Al5Mo (space group No. 15), aluminum-site gold (next to 10 Al and 2 Mo), 1 in 30 by r²SCAN → a-axis length 8.481 Å, b 4.905 Å, cell length c 9.234 Å, average bond length at the dopant site (12 nearest neighbors) 2.787 Å, atomic volume change ΔΩ/Ω0 0.364 %
Ga4N2PAs (space group No. 8), (010) face, 7.1 Å film by LDA → CBM depth below vacuum 4.5 eV
Pt6VTa (space group No. 123), neutral antisite platinum on the tantalum sublattice, 32-atom cell by r²SCAN → mean radial displacement of the defect's first coordination shell (positive outward) 0.059 Å, maximum host-atom displacement 0.067 Å
Zn3La5 (space group No. 123), neutral zinc interstitial, 32-atom cell by GGA-PBEsol → density of states within about 0.4 eV of the Fermi energy 0.989 states/eV per atom
CoNbTi2 (space group No. 123), (110) face, 6.4 Å film by GGA-PBEsol → density of states within about 0.2 eV of the Fermi energy 1.402 states/eV per atom
Ta3Nb5As3P5 (space group Cm), neutral P-on-As antisite (site 2 of 3), 32-atom cell, from the pure elements by GGA-PBEsol → E_f -0.7 eV
Ga8Se3S5 (space group No. 1), neutral antisite sulfur on the selenium sublattice (site 1 of 3), 32-atom cell, from the pure elements by r2SCAN+D3(BJ) → E_f -0.4 eV
Cs2MnF5 (space group P4/mmm), Mg substituting for Mn, 1 in 4 by HSE (remark: not the ground state) → a-axis length 6.586 Å, cell length c 4.156 Å, average bond length at the dopant site (4 nearest neighbors) 1.990 Å, atomic volume change ΔΩ/Ω0 0.615 %
Ga7AsSb6 (space group No. 44), antimony-site tin (site 3 of 3), 1 in 12 by SCAN+rVV10 (remark: doubtful: it includes the strain energy of another functional's geometry) → energy of substitution 0.6 eV
GaRh3 (space group No. 59), (100) face, 6.6 Å film by HSE → density of states within about 0.2 eV of the Fermi energy 0.780 states/eV per atom
CsCl-type GaCo, gallium-site tin, 1 in 16 by v2-sregTM → density of states within about 0.4 eV of the Fermi energy 0.485 states/eV per atom, electron spin polarization in an energy window around EF 35.13 %, total magnetization of the cell 5.373 μB, largest local magnetic moment (spin contribution) 0.475 μB
neodymium oxybromide (space group No. 129) by GGA-PBEsol → volume per atom 20 A^3/atom [experiment: volume = 20.49 Å³/atom (diffraction)]
Pb7S6Te (space group No. 166), lead-site bismuth (site 1 of 4), 14.3% Bi by BLYP → calculated maximum gap around the Fermi energy 0.872 eV, calculated ε(lowest unoccupied) − ε(highest occupied) 0.000 eV
Au5Ag (space group P-62m), (10-10) surface, 4.3 Å film by SevenNet-0 (machine-learned potential) → surface formation energy 0.9 J m-2
Al5CoRh4 (space group No. 123), (110) face, 8.3 Å film by SevenNet-0 (machine-learned potential) → surface formation energy 1.9 J m-2
PtFr2I6, (111)-oriented slab, about 13 Å thick (on the ordered crystal's own axes), with Cs for the outermost Fr by GGA-PBEsol → ionization potential 5.4 eV
α-tungsten(VI) oxide (space group No. 129) by GGA-PBEsol → volume per atom 14 A^3/atom [experiment: volume = 13.83 Å³/atom (diffraction)]
InPt2ScSr (space group No. 119), scandium-site zirconium, 1 in 5 by HSE → energy of substitution 0.6 eV
TiAuCuIn (space group F-43m), (110) surface, 6.8 Å film by HSE (remark: doubtful: it includes the strain energy of another functional's geometry) → surface formation energy 1.3 J m-2
TiHf3Te8, tellurium-site bismuth (next to 3 Hf) in a sheet, 1 in 24 by LDA → work function Φ 5.2 eV
calcium ruthenium trioxide, (001)-oriented slab, about 8 Å thick by r²SCAN (remark: doubtful) → work function Φ 4.2 eV
NbYAsO (space group No. 129), (100) face, 7.9 Å film by SevenNet-0 (machine-learned potential) → surface formation energy 1.1 J m-2
Zr3As2 (space group No. 62), (001) face, 10.1 Å film by TASK → work function Φ 3.6 eV
Mg2GeSi2O8 (space group No. 12), (001) face, 22.9 Å film by r²SCAN → ionization potential 6.9 eV